Simulation summary

Task: estimate the AM05 result for GeS (R3m) (-1.5% biaxial strain in the (0001) plane).
Answer: energy difference ΔE with respect to the unstrained lattice 3.203 meV atom⁻¹ and average of the two in-plane principal stresses (tension taken as positive) -1.793 GPa

Q: What does GGA-PBEsol give for tetragonal BaLiTeF (P4/nmm) (-0.8% biaxial strain in the (110) plane)?
A: The cell length a is 4.464 Å, the c is 9.539 Å, the density is 5.082 g/cm³, the ⟨d_NN⟩ is 2.704 Å, the shortest bond length from Ba to its first coordination sphere is 2.643 Å and the distance from barium to the furthest atom in its first coordination sphere is 2.643 Å.

Q: What does GGA-PBEsol give for a 2D form of As (+1% biaxial strain in its plane)?
A: The energy difference ΔE with respect to the unstrained lattice is 1.945 meV atom⁻¹ and the average in-plane stress (tensile positive) is 0.784 N/m.

Q: What does PET-OMAD-S (machine-learned potential) give for Y2ScAlO6 (P-6m2)?
A: The V/N is 12.5 Å^3/atom.

Q: What does GGA-PBE give for tetragonal RuNiGe₂ (P4/mmm) (+3% biaxial strain in the (001) plane, other dimensions held)?
A: The DOS within ~0.2 eV of E_F is 0.674 states/eV per atom, the energy difference ΔE with respect to the unstrained lattice is 24.85 meV atom⁻¹ and the average of the two in-plane principal stresses (tension taken as positive) is 9.190 GPa.

Q: What does GGA-PBEsol give for minrecordite CaZnC₂O₆?
A: The theoretical E_g is 4.04 eV.

Task: estimate the PET-OMat-S (machine-learned potential) result for rhombohedral InGaN₂ (R3m) (+1% uniaxial strain along [0001], other dimensions held).
Answer: energy difference ΔE with respect to the unstrained lattice 1.231 meV atom⁻¹ and uniaxial stress (tension positive) 2.855 GPa

Task: estimate the PET-OMat-S (machine-learned potential) result for trigonal Fe₅CoSe₆ (P3̄m1) (+0.75% uniaxial strain along [11-20]).
Answer: energy difference ΔE with respect to the unstrained lattice 0.140 meV atom⁻¹ and uniaxial stress (tension positive) 0.387 GPa

Q: What does GGA-PBEsol give for trigonal ZnPtSe₂ (P3̄m1)?
A: The theoretical E_g is 0.00 eV.

When BN (P-6m2) is measured, the optical gap is 6.04 eV (deep-UV cryogenic micro-photoluminescence of the exciton).
Q: What does rev-vdW-DF2 give for hexagonal BN (P6̄m2)?
A: The theoretical E_g is 4.29 eV.

Q: What does GGA-PBEsol give for tetragonal LaInN₂ (P4/mmm) (at 12 GPa)?
A: The DOS within ~0.2 eV of E_F is 0.280 states/eV per atom.

Q: What does GGA-PBE give for a 2D form of TiSe₂ (+2% biaxial strain in its plane)?
A: The vacuum work function is 5.37 eV.

Q: What does GGA-PBE give for monoclinic CoPdNi₂ (C2/m) (+2% uniaxial strain along [100])?
A: The distance from cobalt to the furthest atom in its first coordination sphere is 2.624 Å and the avg. transverse strain ε_T is -0.533 %.

Task: estimate the GGA-PBE result for hexagonal Zn₃SeTe₂ (P6₃mc).
Answer: V/N 27.6 Å^3/atom

Task: estimate the PET-MAD-S 1.6 (machine-learned potential) result for rhombohedral TlBiSeTe (R3m) (-1% biaxial strain in the (0001) plane).
Answer: energy difference ΔE with respect to the unstrained lattice 0.903 meV atom⁻¹ and average of the two in-plane principal stresses (tension taken as positive) -0.451 GPa

Q: What does DFT-LDA give for Ga7AlN8 (Cm) (-1.5% uniaxial strain along [010])?
A: The theoretical E_g is 1.91 eV.

Task: estimate the GGA-PBEsol result for hexagonal Sb₃NTe₃ (P6̄2m).
Answer: V/N 28.8 Å^3/atom

Q: What does GGA-PBE give for trigonal PtBi₂ (P31m) (-1.2% biaxial strain in the (0001) plane)?
A: The strain along the (0001) plane normal is 1.420 %.

Q: What does GW (G0W0@PBE) give for hexagonal HfSiC₂ (P6₃mc)?
A: The theoretical E_g^dir is 1.452 eV.

Task: estimate the GGA-PBEsol result for cubic Ca₂AuAs (Fm3̄m) (-1.5% biaxial strain in the (110) plane) (remark: without LO-TO splitting).
Answer: highest-frequency Γ mode without LO–TO splitting 205 1/cm

Task: estimate the GGA-PBEsol result for Sc2Ni2SnTe (R3m).
Answer: cell length a 4.281 Å, c 20.96 Å, density 6.792 g/cm³, ⟨d_NN⟩ 2.583 Å, shortest bond length from Ni to its first coordination sphere 2.536 Å and distance from nickel to the furthest atom in its first coordination sphere 2.682 Å

Task: estimate the r²SCAN result for orthorhombic Cs₂Nb₂I₃Br₃ (Amm2) (-0.5% biaxial strain in the (001) plane).
Answer: theoretical E_g^dir 1.077 eV

Q: What does GGA-PBE give for rhombohedral La₄HfZr₂O₁₂ (R3̄) (-1% uniaxial strain along [11-20])?
A: The electron effective mass m* is 1.32 m₀.

Task: estimate the r²SCAN result for HfNbTi2Si4 (Pmmm) (at 10 GPa).
Answer: distance from silicon to the furthest atom in its first coordination sphere 2.921 Å and volume strain ε_V -6.502 %